Calculated properties

Ca₄Ni₄Si₃Ge in R3, No. 146 was studied in hybrid DFT (HSE06), where its V/N equals 19.2 Å³/atom.
Within r²SCAN+rVV10, MoReTe4 in P-6m2 is found to have a cell length a of 3.619 Å, a cell parameter along the c axis of 13.82 Å, a density of 8.399 g/cm3 and a mean nearest-neighbour distance of 2.708 Å.
Within HISS, Fe₅CoRh₂ in I4/mmm, No. 139 (-0.75% (001) biaxial strain) is found to have a calculated energy band gap of 0.00 eV.
Within PET-OMat-S (machine-learned potential), Ag₂VCl₅Br in I4mm, No. 107 is found to have a V/N of 33.2 Å³/atom.
Within DFT (r2SCAN), V₆Cu₃Ag in Amm2, No. 38 (-2% (100) biaxial strain) is found to have a density of states N(E) averaged over approximately EF ± 0.2 eV of 0.732 states/eV per atom, a ΔE vs. the undeformed cell of 11.54 meV/atom and a mean in-plane stress (negative in compression) of -7.330 GPa.
LuScRh₂Te₂ in P4̄m2, No. 115 was studied in SCAN+rVV10 (remark: doubtful: the gap is so narrow that the bands may be crossed or inverted), where its calculated smallest valence-to-conduction band gap at the same k-point equals 0.081 eV.
Within hybrid DFT (HSE06), SrMnAl₃ in Pm3̄m, No. 221 is found to have a ΔHf of 0.09 eV per atom.
MoNiAg₂Al₆ in Amm2, No. 38 (-2% [100] uniaxial strain) was studied in DFT (r2SCAN), where its density of states N(E) averaged over approximately EF ± 0.2 eV equals 0.301 states/eV per atom, its ΔE vs. the undeformed cell equals 2.527 meV/atom and its uniaxial tensile stress (negative in compression) equals -2.648 GPa.
Zr₄GaB in P4/mcc, No. 124 was studied in PET-OMat-S (machine-learned potential), where its V/N equals 18.5 Å³/atom.
Within DFT (PBEsol), AgFe₂SbTe₄ in I4̄2m, No. 121 (remark: not the ground state; doubtful: two programs disagree under PBEsol) is found to have a V/N of 29.0 Å³/atom.
Within DFT (r2SCAN), In₂BSbAs₂ in Imm2, No. 44 is found to have a ΔHf of 0.06 eV per atom.
Ga₂ScAl₃N₄P₂ in Cm, No. 8 (-1% (001) biaxial strain) was studied in hybrid DFT (HSE06), where its longest Sc bond length in the first coordination shell equals 2.141 Å and its out-of-plane strain ε⊥ for the (001) orientation equals 0.667 %.
Within DFT (r2SCAN), SbNiF6 in R-3 is found to have a magnetic moment of 0.14 μ_B/atom.
Y₂ScRu₉ in R3̄m, No. 166 was studied in DFT (PBEsol), where its density of states N(E) averaged over approximately EF ± 0.4 eV equals 1.286 states/eV per atom, its DOS spin polarization near EF equals 0.15 % and its maximum site-projected spin moment equals 0.093 μB.
Within GFN1-xTB (tight binding), BiTe in Fm-3m (-0.75% biaxial strain in the (001) plane) is found to have a ΔE vs. the undeformed cell of 2.358 meV/atom and a mean in-plane stress (negative in compression) of -1.624 GPa.
Within DFT-LDA, ZrNbMn2Ge2 in P4mm is found to have a magnetic moment of 0.67 μ_B/atom.
Sn₅Si₃ in P4̄m2, No. 115 (+3.38% shear deformation between [110] and [001]) was studied in DFT (r2SCAN), where its density of states N(E) averaged over approximately EF ± 0.2 eV equals 0.081 states/eV per atom, its ΔE vs. the undeformed cell equals 4.077 meV/atom and its shear stress τ equals 1.330 GPa.
Within DFT (r2SCAN), α-quartz silicon dioxide is found to have a density of 2.627 g/cm3, a mean nearest-neighbour distance of 1.612 Å, a cell length a of 4.925 Å, a cell parameter along the c axis of 5.423 Å and a shortest interatomic distance involving Si of 1.612 Å. When it is measured, the density is 2.65 g/cm³ (β-quartz (low-temperature, trigonal), 298 K) and a = 4.916, c = 5.405 Å (α-quartz).
Within PBEsol+DMFT, In3Y4Fe2 in P2/m is found to have a maximum long-time d-shell magnetic moment in the paramagnetic phase of 1.307 μB, a largest instantaneous d-shell magnetic moment of 2.136 μB and a mass enhancement m*/m of 2.227.
KTP-type RbTiPO₅ (at 10 GPa) was studied in hybrid DFT (HSE06), where its calculated energy band gap equals 5.02 eV. As measured, RbTiPO5 (Pna21) at ambient pressure has an optical gap of 3.22 eV (along c, polarized transmission).
Within hybrid DFT (HSE06), trigonal BaSi2 in P-3m1 is found to have a density of states N(E) averaged over approximately EF ± 0.2 eV of 0.208 states/eV per atom and an average vF of 6.744 10⁵ m/s.
ScIn2Al2As5 in R3m was studied in DFT (PBEsol) (remark: doubtful), where its electron effective mass m* equals 2.91 mₑ.
Ti₃Ge in Pm3̄n, No. 223 was studied in PET-OMat-S (machine-learned potential), where its ΔHf equals -0.41 eV per atom.
Ta2WFe in P4/mmm (no spin) was studied in DFT (r2SCAN) (remark: doubtful: it includes the strain energy of another functional's geometry), where its E − EFM (reference started ferromagnetic) equals 239.8 meV per Fe atom.